γ-BrH4N was studied in HSE06+D3, where its volume equals 11.2 Å³/atom. Measurements on it find a volume of 11.70 Å³/atom (diffraction). monoclinic AlCaInMg5 (No. 15) was studied in HISS, where its volume equals 23.9 Å³/atom. Within r²SCAN+SOC, La2Au4Zn2AlGa (C222) is found to have a volume of 20.8 Å³/atom. Mo3VTe2Se6 (Pm) was studied in DFT (LDA), where its volume equals 20.4 Å³/atom. Within DFT-r2SCAN, tetragonal As4Au4Bi3Pd4SbSr4 (No. 107) is found to have a volume of 23.8 Å³/atom. Within DFT-PBEsol, trigonal LaN2V (No. 152) is found to have a volume of 14.5 Å³/atom. Within DFT-r2SCAN, NbVMn2 (P4/mmm) is found to have a volume of 12.9 Å³/atom. Within MEAM (force field), δ-Cr is found to have a volume of 12.5 Å³/atom. Experiment gives Cr (Im-3m) a volume of 11.99 Å³/atom (diffraction). Within PET-OMat-S (machine-learned potential), Pt4Cu5 (I4/mmm) is found to have a volume of 13.6 Å³/atom. Within SevenNet-l3i5 (machine-learned potential), Hf2Pt12AlGa (I4/mmm) is found to have a volume of 15.9 Å³/atom. trigonal Cl6Cs2Ta (No. 164) was studied in PET-OMat-S (machine-learned potential), where its volume equals 32.8 Å³/atom. Experiment gives Cl6Cs2Ta (Fm-3m) a volume of 30.10 Å³/atom (200 K, diffraction). Within N12, tetragonal Hf5N8Sc2Zr (No. 139) is found to have a volume of 11.2 Å³/atom. trigonal AgInZn (No. 156) was studied in PET-MAD-S 1.6 (machine-learned potential), where its volume equals 18.9 Å³/atom. Within DFT-r2SCAN, Zn6S5Se (C2) is found to have a volume of 20.1 Å³/atom. tetragonal Pd6SbZr (No. 123) was studied in DFT-PBEsol, where its volume equals 15.8 Å³/atom. monoclinic Cl4Cu (No. 12) was studied in r²SCAN+D3(BJ), where its volume equals 25.7 Å³/atom. Within DFT-PBEsol, monoclinic CoFe2MnNi6 (No. 11) is found to have a volume of 10.8 Å³/atom. Within PET-OMAD-S (machine-learned potential), monoclinic Ge5Si (No. 4) is found to have a volume of 19.7 Å³/atom. Within DFT-HSE06, hexagonal C3CoN3Sr3 (No. 176) is found to have a volume of 17.5 Å³/atom. tetragonal CHfN2Zr2 (No. 139) was studied in DFT-r2SCAN, where its volume equals 12.2 Å³/atom. Sc2C (P-3m1) was studied in MACE-MPA-0 (machine-learned potential), where its volume equals 18.2 Å³/atom. NbRu2Zn (Immm) was studied in PET-OMAD-S (machine-learned potential), where its volume equals 14.2 Å³/atom. Within PET-OMat-S (machine-learned potential), orthorhombic Rh5RuY6 (No. 65) is found to have a volume of 20.1 Å³/atom. Within DFT-r2SCAN, orthorhombic CaEuFe4Si4 (No. 65) (remark: doubtful: it relaxed to a cell whose proportions differ from the given one's by over 8%) is found to have a volume of 15.9 Å³/atom.